According to mBEEF, a (10-10) film of TiTaAl (about 8 Å thick, with Cd for the outermost Al) has a WF of 3.89 eV.

At the PBEsol level, Co₃NiPt₃ [R3m] shows a formation energy per atom of 0.03 eV per atom.

At the HSE06 level, nitrogen incorporated on the oxygen sublattice (next to 2 V) in melilite-type CoK₂O₇V₂ (1/14 substitution) shows a theoretical widest gap in the density of states around E_F of 2.216 eV, a theoretical energy separation between the highest filled and lowest empty states of 0.032 eV, a total spin moment per cell of 7 Bohr magnetons and a maximum spin magnetic moment on a single atom of 2.813 Bohr magnetons.

At the r2SCAN level, bismuth incorporated on the silicon sublattice (next to 2 Co, 2 Ni and 1 Si) in CoHf₂Ni₃Si₄ [P-4m2] (12.5% Bi-doped) shows a density of states within about 0.4 eV of the Fermi energy of 0.449 states/eV per atom, a spin polarization near E_F of -0.23 %, a total spin moment per cell of 2.118 Bohr magnetons and a maximum spin magnetic moment on a single atom of 0.953 Bohr magnetons.

At the r2SCAN level, BaAu2Sn2 [P4/nmm] shows a formation energy per atom of -0.65 eV per atom.

At the PBEsol level, a neutral Ni-on-Ag antisite in Ni7Ag2 [P-31m] (27-atom cell, Ni-rich) shows a formation energy of 0.38 eV.

According to HISS+SOC, Hf7TiC8 [C2/m] has a density of states within about 0.4 eV of the Fermi energy of 0.084 states/eV per atom.

According to r2SCAN, a (001)-oriented surface of BeP₂ [C2/c] (11.2-Å-thick slab) has a surface energy per unit area of 1.52 J m-2.

At the r2SCAN+rVV10 level, the neutral oxygen vacancy (site 3 of 6) in Na₄NiO₆Te [P-1] (supercell size: 48 atoms) shows a total spin moment per cell of 8 Bohr magnetons and a maximum spin magnetic moment on a single atom of 1.664 Bohr magnetons.

According to HSE06, a (11-20)-oriented surface of AlBaZn₂ [R3m] (4.3-Å-thick slab) has a theoretical bandgap energy of 0.00 eV.

At the PBEsol level, a (001)-oriented surface of AuCsSe₃ [C2/c] (14.1-Å-thick slab) shows a theoretical bandgap energy of 1.25 eV.

According to r2SCAN, La2PdZn [P21/m] has a theoretical bandgap energy of 0.00 eV.

According to BEEF-vdW, the (110) surface of Au5Ga2Ge2 [C2/m] (10.5 Å film) (remark: doubtful: it includes the strain energy of another functional's geometry) has a surface energy per unit area of 0.54 J m-2.

At the LDA level, the neutral strontium vacancy (12-fold site) in Sr₄Zn [Pm-3m] (Sr-rich case, periodic cell with 35 atoms) (remark: doubtful: it includes the strain energy of another functional's geometry) shows a formation energy of 1.04 eV.

At the LDA level, the neutral indium vacancy (site 1 of 4) in AlGa₃In₄P₈ [Pm] (supercell size: 32 atoms) (remark: doubtful) shows a total spin moment per cell of 0.934 Bohr magnetons.

At the LDA level, Mo₂Se₃Te₃Ti [Cm] (remark: doubtful: it includes the strain energy of another functional's geometry) shows a formation energy per atom of -0.57 eV per atom.

According to PBEsol, ruthenium incorporated on the tantalum sublattice in double perovskite AlO₆Sr₂Ta (1/4 substitution) has a total spin moment per cell of 3 Bohr magnetons.

According to r2SCAN+D3(BJ), C₂I₆SiY₆ [C2/m] has an avg. distance from C to its 6 NNs of 2.605 Å and an avg. distance from Si to its 6 NNs of 2.821 Å.

According to r2SCAN+rVV10, arsenic incorporated on the bismuth sublattice (site 2 of 2) in Bi₂FeMgO₆ [R3] (1/8 substitution) (remark: doubtful: it includes the strain energy of another functional's geometry) has a substitutional energy of 0.34 eV.

According to HSE06, scheelite-type O₄ScV [I4₁/a] has a theoretical widest gap in the density of states around E_F of 4.115 eV and a theoretical energy separation between the highest filled and lowest empty states of 4.115 eV. Measurements on O4ScV (I41/amd) find an optical gap of 3.49 eV (77 K, lowest band of the luminescence excitation spectrum).

According to HISS, the (110) surface of Ti2Nb2CN3 [P4/mmm] (10.8 Å film) has a density of states within about 0.2 eV of the Fermi energy of 0.300 states/eV per atom.

At the HSE06 level, niobium incorporated on the indium sublattice in thortveitite-type Ge₂In₂O₇ (1/6 substitution) (remark: doubtful: the moment doesn't fit the electron count, so bands are partly filled on this k-mesh) shows a theoretical widest gap in the density of states around E_F of 3.696 eV, a theoretical energy separation between the highest filled and lowest empty states of 0.000 eV, a total spin moment per cell of 0.750 Bohr magnetons and a maximum spin magnetic moment on a single atom of 0.523 Bohr magnetons. When undoped Ge2In2O7 (C2/m) is measured, the band gap is 4.43 eV.

According to HSE06, MgPd₄Pt [Cmmm] has a theoretical bandgap energy of 0.00 eV.

According to PBE0@PBE, the (010) surface of Ge6TeSe5 [Cm] (17.8 Å film) has a conduction band minimum below the vacuum level of 3.80 eV.